Computed values

HSE06+D3(BJ) run on AsFCl2 (Cm, no. 8), at 3 GPa (remark: without LO-TO splitting) finished: highest-frequency Γ mode without LO–TO splitting = 575 cm⁻¹
GGA-PBEsol run on ZrHfRu (I4mm, no. 107) (remark: without LO-TO splitting) finished: highest-frequency Γ mode without LO–TO splitting = 216 cm⁻¹
rVV10 run on 2H-tantalum diselenide (P63/mmc, no. 194), +1.12% shear strain between [1-100] and [0001] (remark: without LO-TO splitting) finished: highest-frequency Γ mode without LO–TO splitting = 249 cm⁻¹
PET-OMat-S+D3(BJ) (machine-learned potential) run on Ga2Al2BAs5 (R3m, no. 160), +1% biaxial strain in the (10-10) plane (remark: without LO-TO splitting) finished: highest-frequency Γ mode without LO–TO splitting = 626 cm⁻¹
PET-OMat-S (machine-learned potential) run on Ti4C5 (I4/m, no. 87) (remark: without LO-TO splitting) finished: highest-frequency Γ mode without LO–TO splitting = 582 cm⁻¹
r²SCAN run on defect chalcopyrite magnesium gallium selenide (remark: without LO-TO splitting) finished: highest-frequency Γ mode without LO–TO splitting = 284 cm⁻¹
r²SCAN run on Rb2NaZnF6 (Fm-3m, no. 225) (remark: without LO-TO splitting) finished: highest-frequency Γ mode without LO–TO splitting = 453 cm⁻¹
HSE12s run on TaTi3Mo4 (Pmmm, no. 47) (remark: without LO-TO splitting) finished: highest-frequency Γ mode without LO–TO splitting = 263 cm⁻¹
GGA-PBEsol run on tetragonal lead titanate, +3% shear strain between [110] and [001] (remark: doubtful: it relaxed to a cell whose proportions differ from the given one's by over 8%; without LO-TO splitting) finished: highest-frequency Γ mode without LO–TO splitting = 678 cm⁻¹; vs lab value: unstrained PbTiO3 (tetragonal, P4mm): highest zone-centre phonon = 794 cm⁻¹ (single crystal, A1(LO3) mode, Raman)
r²SCAN+D4 run on InGaO3 II, +0.75% shear strain between [0001] and [11-20] (remark: without LO-TO splitting) finished: highest-frequency Γ mode without LO–TO splitting = 681 cm⁻¹
GGA-PBEsol run on WRu2Ir (Ama2) (remark: without LO-TO splitting) finished: highest-frequency Γ mode without LO–TO splitting = 247 cm⁻¹
AM05 run on zincblende boron phosphide (F-43m, no. 216) (remark: without LO-TO splitting) finished: highest-frequency Γ mode without LO–TO splitting = 829 cm⁻¹; vs lab value: highest zone-centre phonon = 794 cm⁻¹ (zinc blende, 300 K, Raman scattering)